Ni3Si4 in No. 166, Li at an interstitial site; DFT-r2SCAN (remark: with one Ni atom pushed out of its site, with the framework broken); binding energy of one added Li atom: 0.30 eV
CuPt-ordered GaAlAs2, temperature: 300, doping: 20; DFT-r2SCAN; complexity factor with 10²⁰ electrons per cm³ at 300 K: 3.8; ratio of the best axis's peak power factor with electrons at 300 K to the worst axis's at that doping: 2.1; complexity factor with 10²⁰ holes per cm³ at 300 K: 2.3; ratio of the best axis's peak power factor with holes at 300 K to the worst axis's at that doping: 1.1
TiTa2C3 (105) surface in No. 71; DFT-PBEsol; work function: 3.75 eV
K2ZnF4 in I4/mmm; r2SCAN+rVV10; bulk modulus: 57 GPa
Ni7PdSi8 (11-2) surface in No. 2, spin-restricted; DFT-r2SCAN; surface energy: 1.74 J/m²
Ca2Ni7P4 in Pmn21; DFT-r2SCAN; density: 5.94 g/cm³; energy above competing phases: -18 meV/atom; cohesive energy: 4.65 eV/atom; states at Fermi level: 0.56 per eV per atom
K2Zn2O3 in No. 14, H at an interstitial site; derived from HSE06, and from a hydrogen-like model (on r2SCAN's band mass), and from the study of a defect (r2SCAN, against HSE06's band edges); formation energy of H⁺ at hydrogen's donor level: 1.96 eV
YCu2P2 (0001) surface in No. 164, slab: large; the study of adsorption in HSE06+D4 (starting from r2SCAN's structures); adsorption energy of H by HSE06+D4: -0.44 eV
KAg6Se4 in No. 139; DFT-r2SCAN; net magnetic moment: 0.00 μB per atom
LuZnGaO4 in No. 160; DFT-HSE06; calculated band gap: 4.07 eV
Zn3Ta2O8 in No. 15; DFT-r2SCAN; electronic permittivity by r2SCAN: 4.12
Ti5Bi (10-1) surface in No. 11; r2SCAN+rVV10; work function: 3.93 eV
Ca5MnO6 in C2/m, (131) surface; DFT-r2SCAN; ionization potential: 2.95 eV
FeCuAl (110) surface in No. 129; DFT-r2SCAN; adsorption energy of OH by r2SCAN: -0.93 eV; adsorption energy of OOH by r2SCAN: 2.96 eV; adsorption energy of OH less that of OOH by r2SCAN: -3.891 eV
In2SeS2 in No. 109; DFT-HSE06; calculated least direct gap: 2.70 eV; calculated band gap with spin-orbit coupling: 2.64 eV
Hg2ZnTe3 in No. 9, Ag at an interstitial site; r2SCAN+rVV10; binding energy of one added Ag atom: -1.40 eV; volume that one added Ag atom takes up: 19.0 Å³; change of the cell's net moment with one Ag atom added: 0.00 μB
rhombohedral LaOF in R-3m; DFT-r2SCAN; volume: 15.9 Å³ per atom [measured: volume 15.96 Å³/atom (diffraction)]
BaPbO2 in C2/c; DFT-r2SCAN; holes' distance to the next band at their edge: 0.54 eV
HfZr2O6 in No. 58; DFT-r2SCAN; shear modulus: 102 GPa; Young's modulus: 264 GPa
V12O29 in No. 12; DFT-r2SCAN; shear modulus: 43 GPa; Young's modulus: 110 GPa
Li3PdCu3 in I4mm; DFT-r2SCAN; formation energy: -0.09 eV per atom
Sr2CuSi3 in No. 69; DFT-r2SCAN; mean energy of a set of vacancies: 2.07 eV
monoclinic AlNbO4 in C2/m, start: r²SCAN; GW (G0W0 from r2SCAN); calculated band gap: 6.06 eV
NiBe3 (112) surface in No. 139; RPBE; adsorption energy of H by RPBE: -0.60 eV; adsorption energy of OH by RPBE: -1.36 eV; adsorption energy of H less that of OH by RPBE: 0.76 eV